DFT results

Calculations on Y6C3Se2S [C2/m] (at 4.5 GPa) with vdW-DF3-opt1 yield a mean atomic volume of 18.5 A^3/atom.
Calculations on FeInPt$_2$ [P4/mmm] with PET-OMat-S (machine-learned potential) (remark: not the ground state) yield a compression modulus of 164 GPa.
With vdW-DF-C09, we obtain for CHfNV [P4/nmm] a density of electronic states g(E) within roughly 0.2 eV on either side of the Fermi level of 0.429 states/eV per atom.
Calculations on CdMg$_2$SeTe$_3$Zn [Amm2] with DFT-HSE06 yield a mean atomic volume of 31.1 A^3/atom.
Calculations on Lu$_2$MoW [P4mm] with PET-OMat-S (machine-learned potential) yield a G$_{VRH}$ of 32.82 GPa, an aggregate Young's modulus Y (VRH) of 85.72 GPa, a C$_{11}$ of 186.9 GPa, a C$_{12}$ of 48.61 GPa, a C$_{13}$ of 38.58 GPa and a C$_{33}$ of 85.52 GPa.
With DFT (LDA), we obtain for VNiSb [F-43m] (at 2.5 GPa) a mean atomic volume of 15.6 A^3/atom.
Calculations on IrSe$_4$Sn [C2/m] ((100) in-plane biaxial strain of -0.8%) with r2SCAN+D3(BJ) yield a frequency of the lowest Γ-point optical mode (negative values denote imaginary frequencies) of 63.97 1/cm.
With N12, we obtain for Cd$_2$Cl$_3$I$_3$ [C2] (remark: doubtful) a directional harmonic mean hole mass ⟨1/m$_h$*⟩⁻¹ of 3.488 m0.
Calculations on RhPt3Zn4 [P4/mmm] (+4.5% shear strain between [100] and [001]) with DFT (LDA) yield a density of electronic states g(E) within roughly 0.2 eV on either side of the Fermi level of 0.206 states/eV per atom, a ΔE vs. the undeformed cell of 9.821 meV atom⁻¹ and a shearing stress of 5.186 GPa.
Calculations on Al$_5$Co$_2$Ru$_3$ [P2/m] with DFT-r2SCAN yield a D$_{calc}$ of 7.357 g cm⁻³, a ⟨d$_{NN}$⟩ of 2.505 Å, a lattice parameter a of 6.534 Å, a b-axis length of 2.937 Å, a unit-cell parameter c of 6.539 Å and an angle between the a and c axes of the conventional cell of 90.02 degrees.
With DFT-PBEsol, we obtain for AuBi$_2$Ga [R3m] a Debye temperature (elastic) of 63.19 K.
Calculations on RbCuSeTe2 [C2/c] with MACE-MPA-0 (machine-learned potential) (remark: doubtful: the cell is unstable against strain in DFT) yield a compression modulus of 28 GPa.
With PET-OMat-S (machine-learned potential), we obtain for Al$_2$SSe$_2$ [I4$_1$md] a C$_{44}$ of 19.02 GPa, a Poisson's ratio (Voigt–Reuss–Hill average) of 0.216, a speed of sound (longitudinal, polycrystalline) of 4.276 km s⁻¹, a polycrystalline transverse sound velocity of 2.572 km s⁻¹ and a Debye temperature (elastic) of 278.5 K.
Calculations on GaInZr6 [No. 200] with WC yield a density of electronic states g(E) within roughly 0.2 eV on either side of the Fermi level of 1.154 states/eV per atom.
Calculations on O$_3$W [P$\bar{4}$2$_1$m] with DFT-r2SCAN (remark: without LO-TO splitting) yield a highest-frequency Γ mode without LO–TO splitting of 1059 1/cm.
Calculations on Ba$_2$CoLi$_2$O$_2$Se$_2$ [I4/mmm] with DFT-PBEsol yield a compression modulus of 63 GPa.
With DFT-PBEsol, we obtain for AgNiTi$_2$ [P4/mmm] a ρ(300 K) of 25.0 μΩ-cm.
Calculations on RhCu2Ga [P4/mmm] with PET-MAD-S 1.6 (machine-learned potential) yield a ΔH$_f$ of -0.34 eV atom⁻¹.
Calculations on LiN$_2$V [I$\bar{4}$2d] with DFT-PBEsol (remark: without LO-TO splitting) yield a highest-frequency Γ mode without LO–TO splitting of 905 1/cm.
Calculations on BiLaO$_2$Se [P2$_1$/m] (uniaxial strain ε = +3% along [001]) with DD-r2SCANH yield a theoretical direct band gap of 3.674 eV.
With PET-OMat-S (machine-learned potential), we obtain for wurtzite-derived MoN$_4$Zn$_3$ ((001) in-plane biaxial strain of -1%) a ΔE vs. the undeformed cell of 2.054 meV atom⁻¹ and an average in-plane stress (σ$_{xx}$ + σ$_{yy}$)/2 (tensile > 0) of -2.659 GPa.
With BEEF-vdW, we obtain for Se [C2/m] a frequency of the lowest Γ-point optical mode (negative values denote imaginary frequencies) of -53.04 1/cm.
With HSE12s, we obtain for BaPtSiSn$_2$ [I4mm] a polycrystalline transverse sound velocity of 2.394 km s⁻¹ and a Debye temperature (elastic) of 273.8 K.
Calculations on Cd$_2$Pt$_3$ [P$\bar{3}$m1] with MS0 yield a density of electronic states g(E) within roughly 0.2 eV on either side of the Fermi level of 0.560 states/eV per atom.
With DFT-r2SCAN, we obtain for CsNaH2 [R3m] a theoretical direct band gap of 3.098 eV.
Calculations on Ge$_9$Si [I$\bar{4}$m2] (uniaxial strain ∥ [110]: +1.6%, transverse dimensions constant) with DFT-PBEsol yield a frequency of the lowest Γ-point optical mode (negative values denote imaginary frequencies) of 61.06 1/cm.
Calculations on InS [R$\bar{3}$m] (strained +3% in shear between [11$\bar{2}$0] and [0001]) with r2SCAN+D3(BJ) yield a ΔE vs. the undeformed cell of 0.777 meV atom⁻¹ and a shearing stress of 0.311 GPa.
Calculations on HfNb$_5$ [Cmmm] (at the lattice parameters of TaNb$_5$) with DFT-r2SCAN (remark: without LO-TO splitting) yield a highest-frequency Γ mode without LO–TO splitting of 189 1/cm.
Calculations on C$_3$Ga$_4$ [R$\bar{3}$m] ((0001) in-plane biaxial strain of +0.8%) with DFT-HSE06 yield a theoretical E$_{gap}$ of 1.14 eV.
Calculations on fcc Zn with DFT-r2SCAN yield a mean atomic volume of 14.3 A^3/atom. In experiments on Zn (P63/mmc), the volume is 15.21 Å³/atom (diffraction).
Calculations on CrB-type BMo with DFT-r2SCAN yield a density of electronic states g(E) within roughly 0.2 eV on either side of the Fermi level of 0.421 states/eV per atom and a Fermi-surface average of v$_F$ of 6.102 10⁵ m/s.
With DFT-r2SCAN, we obtain for BeK$_2$O$_2$ [I4/mmm] a theoretical E$_{gap}$ of 3.31 eV.